First-principles data

Calculations on Ba2Rh9Zn2In6 [R-3m] (no spin) with DFT-r2SCAN yield a G of 48 GPa and a Young's modulus of elasticity of 126 GPa.

With DFT-HSE06, we obtain for HgMoO4 [C2/c] a computed minimum direct energy gap of 3.84 eV.

With DFT-r2SCAN, we obtain for CaHg2 [P6/mmm] an average volume per atom of 25.2 Å3/atom.

Calculations on Nb4Ni2N [Fd-3m] with DFT-r2SCAN yield a computed Eg of 0.00 eV.

With DFT-HSE06, we obtain for TlHgF3 [Pm-3m] a computed minimum direct energy gap of 5.17 eV.

With r2SCAN+D4, we obtain for NbBr3 [Pmmn] a largest local moment of 0.60 μ_B, a magnetisation μ0M of 0.00 T and a FM stabilisation energy against the most favourable competing order of -6 meV per magnetic atom.

In the lab, PtCOCl2 (P42/m) shows a volume of 22.04 Å³/atom (diffraction). Calculations on PtCOCl2 [P-4] with r2SCAN+D4 yield an average volume per atom of 22.4 Å3/atom.

Calculations on Cs3CoO4 [Pmma] with r2SCAN+U yield a formation energy from the elements of -1.25 eV atom⁻¹.

With r2SCAN+rVV10, we obtain for Ac2GeBr2 [R-3m] a ρ_calc of 6.21 g/cc, an energy above the convex hull of competing phases of 6 meV/atom and an atomization energy per atom of 4.65 eV atom⁻¹.

Calculations on KSbSe3 [P-1] with optB86b-vdW yield a formation energy from the elements of -0.55 eV atom⁻¹.

Calculations on CoCrAs2S2 [P21] with DFT-r2SCAN yield an average volume per atom of 15.9 Å3/atom.

With DFT-r2SCAN, we obtain for VMnP [P-62m] an average volume per atom of 12.1 Å3/atom.

With r2SCAN+U, we obtain for Mn3Fe2O6 [C2/m] a ρ_calc of 5.09 g/cc and an energy above the convex hull of competing phases of 87 meV/atom.

Calculations on TiFeCo4Si2 [R-3m] with DFT-r2SCAN yield a net magnetization of 1.00 μB/atom.

Calculations on RhIrO4 [I41md] with DFT-r2SCAN yield an average volume per atom of 10.5 Å3/atom.

Calculations on Na5LiAs2 [P-6m2] with DFT-PBE yield a net magnetization of 0.00 μB/atom.